Calculated properties

## AlNb3O6 (space group P6322), (0001) surface
r2SCAN results
remark: may be polar
surface energy: 1.69 J/m²

## B<sub>2</sub>BaCdPt<sub>4</sub> (space group I-42m)
PBEsol results
magnetic moment: 0.00 μB per atom

## HgMgTe<sub>2</sub> (space group R-3m)
HSE06 results
calculated band gap: 1.23 eV

## LiLaPd6B (space group F-43m), (331) surface
r2SCAN results
surface energy: 1.41 J/m²

## C<sub>5</sub>HfMo<sub>3</sub>Sc (space group Pmn2<sub>1</sub>)
r2SCAN results
shear modulus: 179 GPa
Young's modulus: 446 GPa

## H<sub>2</sub>O<sub>8</sub>P<sub>2</sub>Si (space group P1)
r²SCAN+rVV10 results
magnetic moment: 0.00 μB per atom

## In<sub>6</sub>N<sub>4</sub>Ni<sub>13</sub>Pd<sub>4</sub>Pt (space group P4/mmm)
r2SCAN results
formation energy: -0.20 eV per atom

## Hf<sub>3</sub>NiS<sub>6</sub> (space group P31m)
r2SCAN results
density: 6.55 g/cm³
energy above competing phases: 2 meV/atom
cohesive energy: 5.77 eV/atom

## LaLuO<sub>5</sub>V (space group Pnma)
HSE06 results
volume: 13.9 Å³ per atom

## AsZr<sub>2</sub> (space group P4/nmm), (110) surface
r²SCAN+rVV10 results
surface energy: 1.74 J/m²

## B<sub>2</sub>F<sub>12</sub>Hg<sub>3</sub> (space group P6<sub>3</sub>)
HSE06+D3 results
calculated band gap: 3.74 eV

## CuSe (space group P6<sub>3</sub>mc)
r2SCAN results
volume: 20.1 Å³ per atom
measured: CuSe (P63/mmc): volume = 19.31 Å³/atom (diffraction)

## CaO<sub>4</sub>Sc<sub>2</sub> (space group Fd-3m)
r2SCAN results
formation energy: -3.67 eV per atom

## CoFe<sub>5</sub>Ge<sub>6</sub> (space group P2/m)
r2SCAN results
bulk modulus: 123 GPa

## AsCdLuSe (space group P6<sub>3</sub>mc)
r²SCAN+rVV10 results
volume: 25.4 Å³ per atom

## VO(AsO4) (space group P21/c)
r²SCAN+rVV10 results
density: 3.76 g/cm³
energy above competing phases: 28 meV/atom
cohesive energy: 5.05 eV/atom

## B<sub>12</sub>CeIn<sub>9</sub>O<sub>36</sub>Sc<sub>2</sub> (space group P312)
r2SCAN results
bulk modulus: 169 GPa

## GeHfNa<sub>2</sub>O<sub>5</sub> (space group P4/nmm)
r²SCAN+rVV10 results
formation energy: -2.57 eV per atom

## Ca2TiO4 (space group I4/mmm)
r²SCAN+rVV10 results
formation energy: -3.40 eV per atom

## Ba2Sr2Ni8V7MoO32 (space group P1)
r²SCAN+U results
calculated band gap: 1.62 eV

## Ag<sub>2</sub>AsCsS<sub>3</sub>Se (space group P1)
r²SCAN+rVV10 results
formation energy: -0.45 eV per atom

## CCl<sub>2</sub>Sc<sub>2</sub> (space group R-3m)
rev-vdW-DF2 results
formation energy: -1.73 eV per atom

## Ca3WO6 (space group P21/c)
first-order quasi-harmonic phonons in HSE06 (with r²SCAN's k-mesh correction) results
volume at 300 K with vibrations by HSE06: 13.02 Å³ per atom
share of the positive part of the expansion at 300 K that modes with a negative Grüneisen parameter cancel, by HSE06: 0.00 %
measured: volume = 12.91 Å³/atom (diffraction)

## LaBi2CuO4Br2 (space group Cccm)
HSE06 results
calculated least direct gap: 1.90 eV
calculated band gap with spin-orbit coupling: 1.58 eV
density: 7.15 g/cm³
energy above competing phases: 6 meV/atom